{"compound": "Co2Li3O5", "space_group": "P-1", "method": "r2SCAN+U", "ρ [g/cc]": 4.57, "E_compound − E_competing phases [meV/atom]": 35}
{"compound": "cobalt antimony sulfide (CoSbS)", "space_group": "P213", "method": "PBE", "shear elastic modulus [GPa]": 84, "elastic modulus (E) [GPa]": 202}
{"compound": "Lu2RbOF5", "space_group": "P3m1", "method": "HSE06", "theoretical minimum direct band gap [eV]": 7.16}
{"compound": "rutile SnO2", "space_group": "P42/mnm", "method": "HSE06", "net magnetization [μB per atom]": 0.00}
{"compound": "La2Cr3O12", "space_group": "C222", "system": "temperature: 1200", "method": "PET-MAD, by classical dynamics at 300 K", "linear thermal expansivity at room temperature by molecular dynamics using a universal machine-learned force field [10⁻⁶/K]": 2.8}
{"compound": "LaMn4Al8", "space_group": "I4/mmm", "method": "r²SCAN", "net magnetization [μB per atom]": 0.00}
{"compound": "CeZn2", "space_group": "Imma", "method": "PBE", "ρ [g/cc]": 7.14, "E_compound − E_competing phases [meV/atom]": -20, "E_coh per atom [eV per atom]": 2.49, "N(EF) [per eV per atom]": 2.13}
{"compound": "RbAgS", "space_group": "P4/nmm", "method": "r²SCAN", "mean atomic volume [Å^3/atom]": 25.6}
{"compound": "BaAgP", "space_group": "P63/mmc", "lab value": "volume = 25.76 Å³/atom (diffraction)", "method": "PBEsol", "mean atomic volume [Å^3/atom]": 25.0}
{"compound": "Eu2YBe2Si4", "space_group": "Cmmm", "method": "r²SCAN", "mean atomic volume [Å^3/atom]": 18.9}
{"compound": "Pb2OF2", "space_group": "P-3m1", "lab value": "Pb2OF2 (P42/nmc): density = 8.16 g/cm³ (single crystal, measured density)", "method": "r²SCAN", "ρ [g/cc]": 8.93, "E_compound − E_competing phases [meV/atom]": 178, "E_coh per atom [eV per atom]": 3.89}
{"compound": "barium tritelluride (BaTe3)", "space_group": "P-421m", "method": "r2SCAN+rVV10", "formation energy per atom [eV per atom]": -1.08}